First-principles data

## orthorhombic TlFe2Te2 (Cmmm)
DFT (r2SCAN) results
calculated bandgap: 0.16 eV

## triclinic K4Co3FeO8 (P1)
r²SCAN+U results
density: 3.49 g/cm3
energy above the lowest-energy combination of other phases: 26 meV atom⁻¹

## Cs2PdI6 (Fm-3m)
r²SCAN+rVV10 results
enthalpy of formation: -0.94 eV/atom

## clinopyroxene NaMnGe2O6
DFT (r2SCAN) results
net spin moment: 0.40 μB/atom

## tetragonal Mg6ZnMnO8 (P4/mmm)
r²SCAN+U results
V/N: 9.6 Å3/atom

## cubic NaLi2Sb (Fm-3m)
DFT (r2SCAN) results
enthalpy of formation: -0.70 eV/atom

## NiIrZnGa (F-43m)
DFT (r2SCAN) results
enthalpy of formation: -0.36 eV/atom

## hexagonal K2CdSn (P63/mmc)
DFT (r2SCAN) results
net spin moment: 0.00 μB/atom

## monoclinic CrI3
r²SCAN+rVV10 results
remark: the magnetic order is undecided
maximum local magnetic moment: 3.06 Bohr magnetons
saturation magnetization: 0.26 T
min(E_non-FM) − EFM: 0.0 meV per magnetic atom
measured: CrI3 (P3112): saturation magnetisation 0.269 T; CrI3 (R-3): ordered moment 3 μB (for Cr, 4 K, neutron powder diffraction)

## monoclinic AuSbTe (C2/c)
r²SCAN+rVV10 results
V/N: 27.2 Å3/atom

## hexagonal ReCo3B2 (P6/mmm)
DFT (PBE) results
shear modulus: 144 GPa
modulus of elasticity in tension: 372 GPa

## tetragonal Na2S (P4/nmm)
DFT (r2SCAN) results
net spin moment: 0.00 μB/atom

## cubic ZrNbRu2 (Fm-3m)
DFT (r2SCAN) results
net spin moment: 0.07 μB/atom

## orthorhombic Na2CdSe2 (Pbcn), ion: Na, by: vacancy, directions: 1
a learned potential (on structures that it relaxed and DFT didn't) results
MLIP energy barrier for sodium migration via the vacancy mechanism: 0.03 eV

## monoclinic Y2Co12Ni5 (Cm)
DFT (PBEsol) results
maximum local magnetic moment: 1.67 Bohr magnetons
saturation magnetization: 1.02 T
magnitude of the spin polarisation of the Fermi-level density of states: 65 %
min(E_non-FM) − EFM: 141 meV per magnetic atom

## LiBiF6 (R-3)
DFT (r2SCAN) results
V/N: 13.2 Å3/atom
measured: volume 13.55 Å³/atom (diffraction)

## monoclinic Na2Mg3C6Cl8 (C2/m)
r²SCAN+rVV10 results
density: 2.26 g/cm3
energy above the lowest-energy combination of other phases: 26 meV atom⁻¹
cohesive energy Ec: 4.87 eV/atom
total density of states (TDOS) at EF: 0.00 per eV per atom

## monoclinic LiCo2O4 (C2/c)
r²SCAN+U results
density: 4.96 g/cm3
energy above the lowest-energy combination of other phases: 6 meV atom⁻¹

## tetragonal Lu2O2Te (I4/mmm)
r²SCAN+rVV10 results
density: 9.50 g/cm3
cohesive energy Ec: 6.68 eV/atom

## Mg4Ni2PtO8 (I4/mmm)
DFT (r2SCAN) results
density: 5.97 g/cm3
energy above the lowest-energy combination of other phases: 11 meV atom⁻¹
cohesive energy Ec: 5.01 eV/atom

## orthorhombic LiNH2 (Fddd)
hybrid DFT (HSE06) results
calculated lowest direct bandgap: 4.74 eV
density: 1.18 g/cm3
energy above the lowest-energy combination of other phases: -79 meV atom⁻¹
measured: LiNH2 (tetragonal, I-4): density 1.178 g/cm³

## tetragonal HgZn(SeCN)4 (I-4)
DFT (r2SCAN) results
net spin moment: 0.00 μB/atom

## tetragonal Bi2OS2 (P4/nmm)
r²SCAN+rVV10 results
net spin moment: 0.00 μB/atom

## monoclinic CsC3N3Se3 (C2/c)
r²SCAN+rVV10 results
density: 3.29 g/cm3
energy above the lowest-energy combination of other phases: 399 meV atom⁻¹
cohesive energy Ec: 4.52 eV/atom